Simulation summary

Calculations on BSe [P-3m1] with r2SCAN+D3(BJ) (remark: doubtful: two programs disagree under rev-vdW-DF2) yield a theoretical band gap of 2.15 eV. With DFT (PBEsol), we obtain for Cr2 Se3 [No. 167] a theoretical band gap of 0.00 eV. Calculations on Cu3Ni3Sn2 [Fmmm] (+1.5% biaxial strain in the (100) plane) with HSE06 hybrid DFT yield a theoretical band gap of 0.00 eV. With HISS, we obtain for CaLaAsS [R3m] a theoretical band gap of 1.45 eV. With HSE06 hybrid DFT, we obtain for Al2 Mn1 V1 [No. 216] a theoretical band gap of 0.49 eV. With HSE06 hybrid DFT, we obtain for Mn1 Ni1 O2 [No. 65] (remark: doubtful) a theoretical band gap of 1.09 eV. With HSE06+D3, we obtain for O6 S1 Sr1 Te1 [No. 146] a theoretical band gap of 4.25 eV. Calculations on O8 Pb2 Ti3 [No. 12] with DFT (PBEsol) yield a theoretical band gap of 1.55 eV. Calculations on CsBr2 [C2/m] with GW (G0W0 from r2SCAN) yield a theoretical band gap of 4.03 eV. With HSE06 hybrid DFT, we obtain for C4Nb7Mo [P3m1] a theoretical band gap of 0.00 eV. With HSE06+D3(BJ), we obtain for tetradymite-type Bi2Te2Se [R-3m] a theoretical band gap of 0.38 eV. Measurements on it find a band gap of 0.3 eV (kawazulite, rhombohedral tetradymite-type, single crystal, 295 K, infrared reflectance with Kramers-Kronig analysis). With HISS+SOC, we obtain for Na2Ga2OSe3 [C2] (+1% uniaxial strain along [010], other dimensions held) a theoretical band gap of 3.18 eV. Calculations on Al1 Cu1 Ru1 [No. 69] with HSE06 hybrid DFT yield a theoretical band gap of 0.00 eV. Calculations on Cd1 Pb1 S2 [No. 156] (keeping the PbCdSe2 lattice) with HISS yield a theoretical band gap of 2.33 eV. With mTASK, we obtain for Ba1 N2 Ti1 [No. 129] (keeping the BaHfN2 lattice) a theoretical band gap of 1.63 eV. Calculations on L12 Pt3In [Pm-3m] (+1.6% biaxial strain in the (111) plane) with HISS yield a theoretical band gap of 0.00 eV. In experiments on unstrained Pt3In (Cu3Au type, Pm-3m), the band gap is 0 eV (a metal, no gap). With PBEsol+DMFT, we obtain for Mn1 Nb1 Ru2 [No. 225] a theoretical band gap of 0.00 eV. With DD-RSH-CAM, we obtain for TeAsCl [P63mc] (+2.4% uniaxial strain along [1-100], other dimensions held) a theoretical band gap of 1.67 eV. With HSE06 hybrid DFT, we obtain for Mg1 O2 Zn1 [No. 156] a theoretical band gap of 3.52 eV. As measured, Mg0.5Zn0.5O (alloy) has a band gap of 4.5 eV (film, metastable solid solution). Calculations on B1 In1 Sb2 [No. 21] with MS2 yield a theoretical band gap of 0.00 eV. With HSE06 hybrid DFT, we obtain for Ag2 F5 O1 Sb1 [No. 44] a theoretical band gap of 3.10 eV. Calculations on HfRuFe4 [F-43m] with WC yield a theoretical band gap of 0.00 eV. Calculations on RuGa3 [P42/mnm] with r2SCAN+rVV10 yield a theoretical band gap of 0.54 eV. Calculations on F6 Mg1 Sn1 [No. 149] with GW (G0W0 from PBEsol) yield a theoretical band gap of 9.26 eV. With HSE06 hybrid DFT, we obtain for Cl2 F4 Ga1 Tl1 [No. 12] a theoretical band gap of 2.63 eV. With HSE06 hybrid DFT, we obtain for Ge2PtSe5S [Cm] a theoretical band gap of 0.95 eV. With HSE06 hybrid DFT, we obtain for S2 Sn1 [No. 58] (keeping the PbS2 lattice) a theoretical band gap of 0.80 eV. In experiments on S2 Sn1 (P-3m1), the band gap is 2.2 eV (n-type). With DSH, we obtain for Al2 As1 P1 [No. 26] (+1% uniaxial strain parallel to [100]) a theoretical band gap of 2.49 eV. With CAM-B3LYP, we obtain for Sc3In3Al2N8 [P2/m] (-1% uniaxial strain along [010]) a theoretical band gap of 6.10 eV. With HSE06 hybrid DFT, we obtain for B4 In1 N1 P4 [No. 160] (keeping the InB4NAs4 lattice) a theoretical band gap of 1.29 eV. With HSE06 hybrid DFT, we obtain for O1 Se3 Si2 [No. 5] a theoretical band gap of 3.50 eV. Calculations on Ge3 Se8 Te1 [No. 166] (keeping the Sn3TeSe8 lattice) with r2SCAN-L yield a theoretical band gap of 0.00 eV.